Mg₃CdZn₂Te₆ (P3m1, #156) / PET-OMat-S (machine-learned potential) / bulk modulus: 37 GPa
Ag (metallic silver) (Fm-3m, #225) / DFT (r2SCAN) / bulk modulus: 105 GPa [lab value: bulk modulus 100.7 GPa (298 K, isothermal)]
ordered PbS₀.₂Se₀.₈ (Immm, #71) / PET-MAD-S 1.6 (machine-learned potential) / bulk modulus: 49 GPa
Ga₄TeSeS₂ (P3m1, #156) / PBE+D3(BJ) / bulk modulus: 31 GPa
YGaO₃ (P3m1, #156) / MACE-MPA-0+D3(BJ) (machine-learned potential) / bulk modulus: 97 GPa
ordered Ba₀.₅Ca₀.₅Si₂ (P-3m1, #164) / PET-OMat-S (machine-learned potential) / bulk modulus: 53 GPa
Lu₂CuGa₈ (P4/mmm, #123) / DFT (r2SCAN) / bulk modulus: 80 GPa
Mo₂F₅ (C2/c, #15) / PET-OMat-S (machine-learned potential) (remark: not the ground state) / bulk modulus: 25 GPa
ordered SnTe₀.₅S₀.₅ (P4/mmm, #123) / rev-vdW-DF2 / bulk modulus: 44 GPa
spinel Sn3N4 (Fd-3m) / DFT (PBE) / bulk modulus: 159 GPa [lab value: bulk modulus 158 GPa (powder, high-pressure X-ray diffraction in argon)]
KNa2AsO4 (I-42m), on the lattice of KAg2AsO4 / SevenNet-l3i5 (machine-learned potential) / bulk modulus: 34 GPa
Cu₂GaAlO₄ (P-3m1, #164) / DFT (PBE) / bulk modulus: 159 GPa
In₅P₃Bi₂ (I-4m2, #119), fixed In₅P₃Sb₂ cell / SevenNet-0 (machine-learned potential) / bulk modulus: 46 GPa
Sn2GeSeTe2 (P-3m1) / PET-OMAD-S (machine-learned potential) / bulk modulus: 47 GPa
AuAlS₂ (P6₃/mmc, #194) / DFT (PBE) / bulk modulus: 78 GPa
HfW₂TiSi₈ (Amm2, #38) / MACE-MPA-0 (machine-learned potential) (remark: doubtful: it relaxed to a cell whose proportions differ from the given one's by over 8%) / bulk modulus: 139 GPa
Mn₂Ni₃Zn (P4/mmm, #123) / MACE-MPA-0 (machine-learned potential) / bulk modulus: 150 GPa
ordered W₀.₅Mo₀.₅ (Cmmm, #65) / PET-MAD-S 1.6 (machine-learned potential) / bulk modulus: 217 GPa
CdMn₅Te₆ (C2/m, #12) / MACE-MPA-0 (machine-learned potential) (remark: doubtful: it relaxed to a cell whose proportions differ from the given one's by over 8%) / bulk modulus: 42 GPa
ScSr₂NbO₆ (P4/mmm, #123) / DFT (PBEsol) / bulk modulus: 162 GPa
CuS (copper(II) sulphide) (P6₃mc, #186) / DFT (PBEsol) / bulk modulus: 94 GPa
ordered Nb₀.₅Ta₀.₅ (Pm-3m, #221) / DFT (PBE) / bulk modulus: 183 GPa
LaPb₃ (Pm-3m, #221) / PET-OMAD-S (machine-learned potential) / bulk modulus: 45 GPa
InGa₄AlP₆ (Cm, #8) / PET-OMat-S (machine-learned potential) / bulk modulus: 72 GPa
ordered AlP₀.₃₇₅As₀.₆₂₅ (P2, #3) / MACE-MPA-0+D3(BJ) (machine-learned potential) / bulk modulus: 94 GPa
In2TeSe (R3m) / PET-MAD-S 1.6+D3(BJ) (machine-learned potential) / bulk modulus: 27 GPa
ZrSiO₄ (zirconium(IV) silicate) (F-43m, #216) / DFT (PBEsol) / bulk modulus: 108 GPa [lab value: ZrSiO4 (zircon, tetragonal, I41/amd): bulk modulus 227 GPa (single crystal, high-pressure single-crystal XRD)]
Fe₇Pt (Im-3m, #229) / EAM (force field) / bulk modulus: 206 GPa
WTi3O8 (C2/m) / PET-OMat-S (machine-learned potential) / bulk modulus: 210 GPa
Na₂Be₃S₄ (P-6m2, #187) / DFT (PBE) (remark: doubtful) / bulk modulus: 39 GPa
HfSnTe₂Se₂ (C2, #5) / DFT (PBE) / bulk modulus: 8 GPa
Al₄PAs₂Sb (Pm, #6) / DFT (PBE) / bulk modulus: 65 GPa